{"compound": "YAg3P2S8", "space_group": "C2/c", "method": "r²SCAN+rVV10", "calculated band gap [eV]": 2.23}
{"compound": "DyNiSi₂", "space_group": "Cmcm", "method": "DFT (r2SCAN)", "mean energy of a set of vacancies [eV]": 1.85}
{"compound": "TiO₂-II", "space_group": "Pbcn", "system": "O interstitial", "method": "the study of a defect in HSE06 (with r²SCAN's lattice and size correction)", "defect's donor level by HSE06, below the conduction-band bottom [eV]": 2.56, "defect's acceptor level by HSE06, above the valence-band top [eV]": 2.67, "defect's deepest level by HSE06, from the nearer band edge [eV]": 1.65}
{"compound": "CsBiHgTe3", "space_group": "Cmcm", "system": "(010) surface", "method": "r²SCAN+rVV10", "ionization potential [eV]": 3.25}
{"compound": "Ni₅O₆", "space_group": "C2/m", "system": "neutral vacancy on the O sublattice", "method": "DFT (r2SCAN)", "change of the net moment by a vacancy [μB]": 0.00}
{"compound": "Nb₃S₂", "space_group": "I4/mmm", "method": "rev-vdW-DF2", "barrier to sliding [meV/Å²]": 10.95, "barrier to sliding, at the harder gap if there are two [meV/Å²]": 10.95}
{"compound": "Y3ZrO6", "space_group": "R-3", "method": "r²SCAN+rVV10", "magnetic moment [μB/atom]": 0.00}
{"compound": "ordered Hg₀.₅Cd₀.₅Se(100) slab", "space_group": "P4̄m2", "method": "band alignment in G0W0 (on r²SCAN's bands)", "remark": "a learned potential puts a cut that couldn't be used 0.10 J/m² lower", "ionisation energy by G0W0 at the most stable face [eV]": 6.30, "electron affinity by G0W0 [eV]": 5.74}
{"compound": "LaZn₂Al₂", "space_group": "I4/mmm", "method": "DFT (r2SCAN)", "volume [Å³/atom]": 19.8, "experimental value": "volume 20.29 Å³/atom (diffraction)"}
{"compound": "CoAl₆Sn₂", "space_group": "P6̄2m", "method": "DFT (r2SCAN)", "elongation of the equilibrium shape": 1.19, "flatness of the equilibrium shape": 1, "share of the equilibrium shape on its main form of face [%]": 52, "mean surface energy of the equilibrium shape [J/m²]": 0.723, "formation energy of a 5 nm particle [eV per atom]": 0.071, "sphericity of the equilibrium shape": 0.93}
{"compound": "BaGa₂O₄", "space_group": "P2₁/c", "method": "DFT (r2SCAN)", "formation energy [eV/atom]": -2.45}
{"compound": "Na₂GeTeO₆", "space_group": "P3̄1c", "method": "DFT (r2SCAN)", "formation energy [eV/atom]": -1.67}
{"compound": "Ga₄SnSb₂Se", "space_group": "I4̄2m", "method": "the study of doping limits (r²SCAN, against HSE06's band edges)", "n-type doping limit below the conduction-band bottom [eV]": 0.318, "p-type doping limit above the valence-band top [eV]": 0.15}
{"compound": "SrPd₅(213̄1) slab", "space_group": "P6/mmm", "method": "DFT (r2SCAN)", "work function [eV]": 4.17}
{"compound": "Sr₂RhZn", "space_group": "P2₁/m", "method": "DFT (r2SCAN)", "volume [Å³/atom]": 28.3}
{"compound": "Nd₃ZnO", "space_group": "Cmcm", "method": "r²SCAN+rVV10", "density [g/cm³]": 7.39, "energy above competing phases [meV/atom]": -10, "states at Fermi level [per eV per atom]": 0.64}
{"compound": "Ti₃Ta₂C₄", "space_group": "C2/m", "method": "DFT (PBEsol)", "volume [Å³/atom]": 11.4}
{"compound": "CsGaTe₂", "space_group": "I4̄2d", "system": "non-spin-polarized", "method": "DFT (r2SCAN)", "density [g/cm³]": 4.74, "cohesive energy [eV/atom]": 2.86}
{"compound": "kotoite-type Mg₃(BO₃)₂", "method": "r²SCAN+rVV10", "shear modulus [GPa]": 88, "Young's modulus [GPa]": 218}
{"compound": "SbTe2", "space_group": "P-3m1", "system": "(20-21) surface", "method": "r²SCAN+D4", "work function [eV]": 4.79}
{"compound": "Sr₈P₅F(130) slab", "space_group": "I4̄", "method": "r²SCAN+rVV10", "remark": "perhaps lowered by a distortion", "surface energy [J/m2]": 0.73}
{"compound": "SbAsO₄", "space_group": "P2₁/m", "method": "hybrid DFT (HSE06)", "calculated least direct gap [eV]": 4.91}
{"compound": "γ-Mg₂GeO₄", "method": "derived from HSE06, and from the study of self-trapping (r²SCAN, with the carrier's self-interaction removed), with any spin-orbit correction", "calculated band gap, with any spin-orbit shift, less the depth of the self-trapped hole's level [eV]": 3.34}
{"compound": "SnO", "space_group": "Cmce", "method": "HSE06+D3", "volume [Å³/atom]": 16.8, "experimental value": "SnO (P4/nmm): volume 17.48 Å³/atom (diffraction)"}